Simulation summary

GeSi5N8 [Pm], +2% [010] uniaxial strain; GFN1-xTB (tight binding); energy relative to the unstrained cell 4.321 meV/atom; uniaxial stress, positive in tension 6.014 GPa
TiZrSiGe [Pmmm]; PET-OMAD-S (machine-learned potential); formation energy -0.58 eV per atom
indium vanadium oxide (InVO4) [I41/amd]; PBE0; calculated band gap 4.93 eV
Al2PAs [R3m]; revTPSS; mean electron effective mass 0.31 electron masses
ZrHfSi2O8 [I-4m2], (110) plane strained biaxially by -1%; DFT (PBE); lattice constant a 6.655 Å; lattice constant c 5.958 Å; density 5.714 g/cm³; mean distance to the nearest neighbour 1.719 Å; shortest distance from Hf to its first shell of neighbours 2.135 Å; longest distance from Hf to its first shell of neighbours 2.252 Å
W-Mo-Ru compound WMoRu6 [P-6m2], (11-20) plane strained biaxially by -1.5%; MACE-MPA-0 (machine-learned potential); volume 14.2 Å³ per atom
strontium titanium manganese oxide (Sr2TiMnO6) [Fm-3m]; DFT-LDA; volume 10.9 Å³ per atom
potassium sodium cobalt oxide (K4Na2Co2O5) [P42/mnm]; r2SCAN meta-GGA; largest spin moment on one atom 2.480 μB
hafnium tantalum silicide (HfTaSi2) [Pmmm]; PET-MAD-S 1.6 (machine-learned potential); lowest optical phonon at the zone centre (negative if imaginary) -123.7 cm⁻¹
indium gallium aluminum oxide (InGaAl2O6) [R3], -3% [11-20] uniaxial strain; MACE-MPA-0 (machine-learned potential); energy relative to the unstrained cell 7.908 meV/atom; uniaxial stress, positive in tension -8.394 GPa
barium yttrium indium selenide (Ba2YInSe5) [Cmc21]; DFT (PBEsol); calculated smallest direct gap 1.080 eV [measured: band gap = 2.31 eV (powder, diffuse reflectance)]
Ni6SbTe2 [I4mm], biaxially strained by +2% in the (110) plane, cell otherwise fixed; DFT-LDA (remark: doubtful); energy relative to the unstrained cell 10.17 meV/atom
titanium aluminum carbide (TiAl3C3) [P63/mmc], (0001) plane strained biaxially by +2%; DFT (PBE); strain normal to the (0001) plane -1.111 %
scandium gallium nitride (Sc3Ga2N5) [I4/mmm]; r2SCAN meta-GGA (remark: without LO-TO splitting); highest zone-center phonon frequency 725 cm⁻¹
Nb-Cd-In compound Nb6CdIn [Pm-3]; PET-OMat-S (machine-learned potential); volume 18.9 Å³ per atom
barium tungsten sulfide (Ba3WS6) [Fm-3m]; DFT-LDA (remark: doubtful: it includes the strain energy of another functional's geometry); formation energy -1.33 eV per atom
zinc sulfide (ZnS) [P3m1]; DFT-LDA; hole mass (harmonic mean over directions) 0.367 m_e [measured: ZnS (phase not stated): hole mass = 0.59 m_e]
tin oxide (SnO) [Pmn21]; vdW-DF; calculated band gap 1.91 eV [measured: SnO (P4/nmm): band gap = 0.7 eV (indirect, optical absorption)]
vanadium indium nitride (V3In2N) [P4132]; DFT (PBE) (remark: doubtful: it includes the strain energy of another functional's geometry); formation energy -0.08 eV per atom
potassium sodium manganese chloride (K3NaMnCl6) [R-3c], ferromagnetic configuration; DFT-LDA; volume 23.5 Å³ per atom [measured: K3NaMnCl6 (R-3c): volume = 26.80 Å³/atom (diffraction)]
GeSiC2 [P3m1], (11-20) plane strained biaxially by +3.6%; GFN1-xTB (tight binding); lowest optical phonon at the zone centre (negative if imaginary) 184.5 cm⁻¹
niobium tungsten silicide (NbWSi4) [P21/m], (001) plane strained biaxially by +1.2%; MACE-MPA-0 (machine-learned potential); energy relative to the unstrained cell 6.551 meV/atom; mean in-plane stress, positive in tension 6.070 GPa
niobium rhenium sulfide (NbReS4), isolated sheet, strained +4.8% along both in-plane axes; DFT (PBEsol); calculated smallest direct gap 1.248 eV
LiNbO3-type TiMnO3, biaxially strained by -2.25% in the (0001) plane, cell otherwise fixed; r2SCAN meta-GGA; net magnetic moment 0.00 μB per atom